PBEsol gives MoGeSi [I4mm] (-1.5% uniaxial strain along [001]) (remark: doubtful) a mean density of states in a window of roughly ±0.2 eV centred on EF of 0.103 states/eV per atom.

r²SCAN gives ScGaAl2As4 [I4/mmm, No. 139] a formation energy of -0.45 eV/atom.

PBEsol predicts that pyrite-type magnesium ditelluride (-1.5% equibiaxial strain in (111)) has a calculated VBM–CBM gap of 0.93 eV.

PET-OMat-S (machine-learned potential) predicts that ordered Zr0.5Ti0.5Ge [Pmma, No. 51] has a lowest ω_opt(Γ) (< 0 if imaginary) of 24.21 cm^-1.

HSE06@PBE gives a 2D sheet of BiSb3Te6 a calculated VBM–CBM gap of 1.16 eV.

PET-OMAD-S (machine-learned potential) gives zinc-blende SiGe [F-43m] an atomic volume of 21.2 A^3/atom.

GW (G0W0@PBE) gives yttrium tantalate (YTaO4) [P-4m2, No. 115] a calculated lowest direct band-gap energy E_dir of 4.279 eV. In the lab, YTaO4 (C2/c) shows a band gap of 5.0 eV (transmittance).

PBEsol gives ScBN2 [R3m] (on the lattice of InBN2) (remark: doubtful) a harmonic average of the effective mass of holes over crystal directions of 0.746 mₑ.

LDA predicts that Rb2DyCuCl6 [Fm-3m, No. 225] has a net magnetization of 0.50 μ_B/atom.

rVV10 gives In3Ga2AlAs6 [Cm, No. 8] (remark: doubtful: it includes the strain energy of another functional's geometry) a formation energy of -0.25 eV/atom.

HSE06@PBE gives ordered SnGeTe2.25S0.75 [P1, No. 1] (uniaxially strained by -4.5% along [100]) (remark: doubtful: the k-points may have missed a band edge, or a crossing of bands) a calculated VBM–CBM gap of 0.65 eV.

LDA predicts that ordered Sr0.5Ca0.5Zr0.5Ti0.5O3 [P-42c, No. 112] (uniaxially strained by +1% along [001]) has a ⟨ε⊥⟩ of -0.291 %.

PBE gives ordered Cd0.5Zn0.5WO4 [P2, No. 3] (uniaxially strained by +1.2% along [100]) an atomic volume of 12.4 A^3/atom.

MEAM (force field) gives Mn2FeNi [P4/mmm, No. 123] an atomic volume of 11.9 A^3/atom.

PBE predicts that tantala (Ta2O5) [I4/mmm, No. 139] (under an applied pressure of 20 GPa) has a calculated VBM–CBM gap of 1.81 eV. In experiments on Ta2O5 (phase not stated) at ambient pressure, the band gap is 4.2 eV (300 K).

r²SCAN predicts that Ba3SnTi2O9 [Cmmm, No. 65] has a formation energy of -3.09 eV/atom.

vdW-DF-cx gives MgGeO2 [P4/nmm, No. 129] a harmonic average of the effective mass of holes over crystal directions of 1.233 mₑ.

PBEsol predicts that KCuH2O2 [C2] (at 5 GPa) has a lattice constant a of 6.886 Å, a unit cell dimension b of 5.468 Å, a cell parameter along the c axis of 3.652 Å, a ρ_calc of 3.388 g/cm^3, an average nearest-neighbor distance of 1.393 Å and a relative volume change of -18.89 %.

r²SCAN gives TiNb2TaO8 [Pm, No. 6] (-1.6% equibiaxial strain in (010)) a largest Ta–ligand distance in the first coordination shell of 2.020 Å and a (010) out-of-plane strain of 1.579 %.

PBEsol gives a 2D sheet of ReTeSe an average nearest-neighbor distance of 2.592 Å, a geometric thickness (center to center of the outermost atoms) of 3.979 Å, a lattice constant a of 3.215 Å, a unit cell dimension b of 5.552 Å and a mean distance between the rhenium site and the 6 closest atoms of 2.626 Å.

LAK predicts that 2H-silicon carbide [P6_3mc, No. 186] (+0.75% equibiaxial strain in (0001)) has a calculated VBM–CBM gap of 3.25 eV. Measurements on unstrained SiC (2H, P63mc) find a band gap of 3.2 eV.

PBE gives PdTeSe [P21/c] a lattice constant a of 6.730 Å, a unit cell dimension b of 6.361 Å, a cell parameter along the c axis of 6.498 Å, a ρ_calc of 7.474 g/cm^3, an average nearest-neighbor distance of 2.595 Å and a conventional unit-cell parameter β of 90.81 °.

MACE-MPA-0 (machine-learned potential) predicts that NbMo2CrN4 [P2/m, No. 10] has a formation energy of -0.51 eV/atom.

PBE gives Ba2RuNbO6 [P4/mmm, No. 123] (+1.6% equibiaxial strain in (110)) a mean density of states in a window of roughly ±0.2 eV centred on EF of 0.259 states/eV per atom, a strain energy per atom of 5.894 meV atom⁻¹ and an average of the two in-plane principal stresses (tension taken as positive) of 4.494 GPa.